DFT results

AlIn2N3 (space group Cmc2_1) (ε_biax = -2.4% in the (100) plane) was studied in GLLB-SC, where its directional harmonic mean hole mass ⟨1/m_h*⟩⁻¹ equals 0.535 m_e.

6H-carborundum (P63mc starting geometry (form 2)) was studied in optB88-vdW (remark: doubtful: it includes the strain energy of another functional's geometry), where its ΔE_f equals -0.31 eV/atom. In the lab, SiC (P63mc) shows a formation enthalpy of -65.2 kJ/mol (6H, 298 K).

Within PBEsol, Na3AsS4 (space group P-43m) is found to have a bulk modulus of 9 GPa.

MoS2Se2V (space group P-6m2) (ε_biax = +2.4% in the (0001) plane) was studied in PBE, where its mean density of states in a window of roughly ±0.2 eV centred on E_F equals 0.147 states/eV per atom, its spin polarization P close to the Fermi level equals -32.76 % and its largest local spin magnetic moment μ_spin equals 1.245 Bohr magnetons.

Ge5Si9 (space group Imm2) was studied in MACE-MPA-0 (machine-learned potential), where its volume per atom equals 21.4 Å3/atom.

Within PBE, BaZnSeTe (space group R3m) is found to have a volume per atom of 31.3 Å3/atom.

Within HSE06@PBE, AgF6K2Sb (space group Fm-3m) is found to have a computed bandgap of 3.34 eV.

Within CHGNet 0.3.0 (machine-learned potential), manganese aluminium boride MAB phase (space group Cmmm) (+2.4% axial strain in the [100] direction) is found to have a volume per atom of 9.3 Å3/atom. Measurements on unstrained Mn2AlB2 (Cmmm) find a volume of 9.35 Å³/atom (diffraction).

Ba2TiSnO6 (space group Fm-3m) was studied in mBJ, where its computed bandgap equals 3.70 eV.

Within PBE, ordered Sc0.5Ga0.5N (space group Imma) (remark: doubtful: it includes the strain energy of another functional's geometry) is found to have a ΔE_f of -0.90 eV/atom.

Within vdW-DF-cx, TiSiCSn (space group Pmm2) is found to have a ΔE_f of 0.45 eV/atom.

C2TaZr (space group P-6m2) (at 6 GPa) was studied in LAK, where its mean density of states in a window of roughly ±0.2 eV centred on E_F equals 0.268 states/eV per atom and its ⟨v_F⟩ equals 6.326 10⁵ m/s.

Within PBEsol, CdLi2Se4Si (space group I-4) is found to have a cell length a of 5.911 Å, a unit-cell parameter c of 10.98 Å, a mass per unit volume of 4.071 g/cm3, a mean distance to the closest neighbouring atom of 2.397 Å, a smallest first-neighbour distance of selenium of 2.286 Å and a distance from selenium to the furthest atom in its first coordination sphere of 2.623 Å.

Ge2Sc2Te5 (space group P3m1) was studied in LDA (remark: doubtful: it includes the strain energy of another functional's geometry), where its total energy with respect to the P-3m1 configuration with 29% unlike-atom pairs equals 14.72 meV per atom.

Within PBEsol, BrIn2P (space group Ima2) is found to have a volume per atom of 26.6 Å3/atom.

SSeW (space group P-3m1) was studied in PBE+D3(BJ), where its directional harmonic mean hole mass ⟨1/m_h*⟩⁻¹ equals 0.754 m_e.

B2 HfRu (space group Pm-3m) was studied in PBEsol, where its ΔE_f equals -0.76 eV/atom. As measured, it has a formation enthalpy of -184 kJ/mol, or -0.951 eV per atom (by calorimetry).

Hg5SSe5Zn (space group Pm) was studied in Stillinger-Weber (force field), where its bulk modulus equals 57 GPa.

Within rVV10, I2SSi (space group C2/m) (+1.5% axial strain in the [010] direction) is found to have a distance from sulfur to the furthest atom in its first coordination sphere of 2.074 Å and a mean ε_trans of -0.717 %.

diindium trisulfide (space group R-3m) was studied in PBE+D3(BJ), where its mass per unit volume equals 4.898 g/cm3, its mean distance to the closest neighbouring atom equals 2.583 Å, its cell length a equals 3.810 Å, its unit-cell parameter c equals 26.36 Å and its average distance from the In site to its 6 nearest neighbors equals 2.674 Å. When In2S3 (β, I41/amd) is measured, the density is 4.61 g/cm³.

SeTe2Zn3 (space group I-4m2) (-1.2% axial strain in the [001] direction) was studied in PBEsol, where its directional harmonic mean hole mass ⟨1/m_h*⟩⁻¹ equals 0.187 m_e, its total energy per atom referenced to zero strain equals 0.502 meV per atom and its uniaxial stress (tension positive) equals -0.508 GPa.

Within r2SCAN, a sheet of TiSnTaS6 (+3.6% biaxial strain in its plane) is found to have a mean distance to the closest neighbouring atom of 2.429 Å, a separation of the outermost nuclei along the surface normal of 2.711 Å, a smallest first-neighbour distance of titanium of 2.413 Å and a distance from titanium to the furthest atom in its first coordination sphere of 2.581 Å.

WZ gallium monoarsenide was studied in r2SCAN+rVV10, where its ΔE_f equals -0.42 eV/atom. Measurements on GaAs (zincblende, F-43m) find a formation enthalpy of -74 kJ/mol.

Within MACE-MPA-0 (machine-learned potential), BMg6NZn2 (space group P4/mmm) is found to have a volume per atom of 16.7 Å3/atom.